thallium arsenic selenide (R3m), +2.25% uniaxial deformation along [11̄00] by TPSS → calculated direct band gap 0.801 eV; vs lab value: unstrained Tl3AsSe3 (R3m): band gap = 1.3 eV
NaCuSe (Cmme), (001) in-plane biaxial strain of +2% by hybrid DFT (HSE06) → onset energy of strong light absorption (abs. coeff. 10/μm) 3.991 eV, reflectivity at 589 nm 15.69 %, refractive index at a wavelength of 589 nm 2.312, imaginary part of the refractive index at 589 nm 0.000, refractive index at a wavelength of 193 nm 1.958, imaginary part of the refractive index at 193 nm 1.598
Al3NiRh (P3m1) by hybrid DFT (HSE06) → elastic constant C33 291.1 GPa, elastic constant C44 81.86 GPa, ν_VRH 0.284, longitudinal sound velocity v_l (polycrystalline) 6.690 km/s, aggregate shear-wave velocity V_S 3.675 km/s, Debye characteristic temperature from elastic data 501.0 K
LiVC₂O₆ (R3̄) by PBEsol+DMFT → calculated bandgap 1.9 eV
SnCdSe₂ (P3m1), at the lattice parameters of PbCdSe₂ by DFT (PBEsol) → directional harmonic mean hole mass ⟨1/m_h*⟩⁻¹ 0.742 m_e
molybdenum diselenide (P6̄m2), at 1 GPa by GFN1-xTB (tight binding) (remark: doubtful: it relaxed to a cell whose proportions differ from the given one's by over 8%) → calculated direct band gap 1.269 eV; vs lab value: MoSe2 (P63/mmc) at ambient pressure: smallest direct gap = 1.54 eV (spectroscopic ellipsometry)
In2Ga2BAs5 (R3m), -4.5% biaxial strain in the (0001) plane, other dimensions held by DFT (r2SCAN) → average nearest-neighbor distance 2.326 Å, shortest As–neighbor distance in the first coordination shell 2.033 Å, distance from As to its farthest first-shell neighbor 2.582 Å
TiGa₂ (Cmmm) by DFT (PBEsol) → volume 15 Å^3/atom
Ca₂CrVO₆ (C2/m) by DFT (r2SCAN) → average V-site bond length (6 nearest neighbors) 1.874 Å
Pd₈Cd (I4/mmm) by GFN1-xTB (tight binding) → elastic constant C44 34.15 GPa, ν_VRH 0.415, longitudinal sound velocity v_l (polycrystalline) 3.656 km/s, aggregate shear-wave velocity V_S 1.393 km/s, Debye characteristic temperature from elastic data 186.8 K
Mn₂V₂Cr₃Ru (Pmmm) by rMS-RPBEl (remark: doubtful) → formation enthalpy -0.1 eV atom⁻¹
NaSn₂As₂ (R3̄m), -1.5% uniaxial deformation along [11̄00] by DFT (PBEsol) → a-axis length 3.965 Å, c-axis length 27.61 Å, crystal density 5.381 g/cm^3, average nearest-neighbor distance 2.751 Å, shortest Sn–neighbor distance in the first coordination shell 2.673 Å, distance from Sn to its farthest first-shell neighbor 2.683 Å; vs lab value: unstrained NaSn2As2 (trigonal layered, SnAs bilayers, R-3m): a = 4.004, c = 27.594 Å (hexagonal setting, powder XRD)